compound; space group; case; method; remark; result; experimental value
MoTiTe4; P4/mmm; +1.5% biaxial strain in the (001) plane; PBEsol; -; "DOS near E_F (about ±0.2 eV) 1.081 states/eV per atom; spin polarization P close to the Fermi level 8.02 %; maximum site-projected spin moment 1.295 μ_B; energy difference ΔE with respect to the unstrained lattice 2.485 meV per atom; average in-plane stress (tensile positive) 1.279 GPa"; -
TlAlPAs; R3m, rhombohedral; -; PBEsol+D3(BJ); without LO-TO splitting; maximum zone-center phonon frequency (no LO-TO splitting) 425 cm^-1; -
Ge3Si; P-6m2; -2% uniaxial strain along [0001]; PBEsol; without LO-TO splitting; maximum zone-center phonon frequency (no LO-TO splitting) 465 cm^-1; -
YSn2Pb; P4/mmm, tetragonal; -; LDA; without LO-TO splitting; maximum zone-center phonon frequency (no LO-TO splitting) 145 cm^-1; -
defect chalcopyrite cadmium selenogallate; I-4, tetragonal; ε_biax = -2% in the (001) plane; r2SCAN; -; average volume per atom 25.6 Å3/atom; unstrained CdGa2Se4 (I-4): volume 25.28 Å³/atom (diffraction)
HgZnSeTe; Pmm2, orthorhombic; -; PET-OMat-S (machine-learned potential); without LO-TO splitting; maximum zone-center phonon frequency (no LO-TO splitting) 168 cm^-1; -
Nb3Se4; -; nanosheet; rSCAN; -; workfunction 5.39 eV; -
Mo4Se3; R-3m, rhombohedral; -; LDA; -; average volume per atom 16.6 Å3/atom; -
Mo4IrPt2Ag; Pmm2, orthorhombic; -; r2SCAN; -; d_max from Ir to its first coordination shell 2.792 Å; -
MgZnO2; C2/m, monoclinic; uniaxial strain ε = -2.4% along [100]; rigid-ion Morse (force field); -; average volume per atom 9.2 Å3/atom; -
cubic potassium trifluorozincate; -; -; HSE06@PBE; -; computed band gap 6.36 eV; -
tin(IV) sulfide; Fd-3m, cubic; ε_biax = +2.25% in the (001) plane; LDA; doubtful; m_h* (harmonic average over directions) 1.092 m₀; -
BaSrHf2O6; P4/mmm, tetragonal; -; PBE; -; formation energy per atom -3.39 eV atom⁻¹; -
α-cristobalite GeO2; P41212; -1.6% biaxial strain in the (110) plane; MACE-MPA-0 (machine-learned potential); -; "energy difference ΔE with respect to the unstrained lattice 1.027 meV per atom; average in-plane stress (tensile positive) -0.651 GPa"; -
Zn2SeS; P3m1; +2% uniaxial strain along [11-20]; PBEsol; without LO-TO splitting; maximum zone-center phonon frequency (no LO-TO splitting) 328 cm^-1; -
MgZn5S3Se3; P3m1, trigonal; -; revPBE; doubtful: it includes the strain energy of another functional's geometry; formation energy per atom -0.81 eV atom⁻¹; -
Sr2PbHfO6; P4/mmm, tetragonal; -; HSE06; -; computed minimum direct energy gap 2.675 eV; -
Ag5AuSn2; Pm, monoclinic; fixed Ag5CuSn2 cell; PBEsol; -; DOS near E_F (about ±0.2 eV) 0.259 states/eV per atom; -
La2NP; R-3m, rhombohedral; (0001) plane strained biaxially by -4.5%, remaining dimensions unchanged; PBEsol; -; mean magnitude of the group velocity on the Fermi surface 3.503 10⁵ m/s; -
Y2CdSe4; P3m1; at 1.5 GPa; LDA; -; average volume per atom 30.7 Å3/atom; -
Pd3Bi2Se2; R-3m, rhombohedral; -; SevenNet-l3i5 (machine-learned potential); -; bulk modulus B 69 GPa; -
Li2NbBiO6; R-3, rhombohedral; ε_biax = +1.5% in the (0001) plane; SevenNet-0 (machine-learned potential); -; "energy difference ΔE with respect to the unstrained lattice 2.862 meV per atom; average in-plane stress (tensile positive) 2.589 GPa"; -
In2Al3N5; R-3m, rhombohedral; -; LDA; -; electron effective mass 0.33 m₀; -
CrMoO6; -; nanosheet; r2SCAN+SOC; doubtful; electron affinity χ 7.57 eV; -
Sn2GeSi7; Cm; -2% biaxial strain in the (010) plane; PET-OMat-S (machine-learned potential); -; average volume per atom 22.7 Å3/atom; -
NaLaSn2O6; I-42m, tetragonal; -; mBJ; -; computed minimum direct energy gap 3.734 eV; -
Co2Ni3Si10; I4/mmm, tetragonal; ε_biax = -4.5% in the (001) plane; r2SCAN; -; average volume per atom 12.2 Å3/atom; -
MgZn4O5; I-4m2, tetragonal; ε_biax = +1% in the (110) plane; PBEsol; -; "lattice constant a 3.226 Å; cell parameter along the c axis 22.86 Å; density 5.106 g/cm3; average distance from each atom to its closest neighbor 1.975 Å; d_min(O–first shell) 1.969 Å; d_max from O to its first coordination shell 1.982 Å"; -
NdCo9Si4; I4/mcm, tetragonal; -; PBE; -; "lattice constant a 7.734 Å; cell parameter along the c axis 11.47 Å"; a = 7.788, c = 11.509 Å (tetragonal derivative of NaZn13 type, x-ray diffraction)
GeSb2Se2Te2; I-4m2, tetragonal; -; PBE; -; average volume per atom 28.9 Å3/atom; -
Ni7Au; Fm-3m, cubic; -; PBEsol; without LO-TO splitting; maximum zone-center phonon frequency (no LO-TO splitting) 310 cm^-1; -
Al2AsSb; R3m; -; PBE; -; computed minimum direct energy gap 0.478 eV; -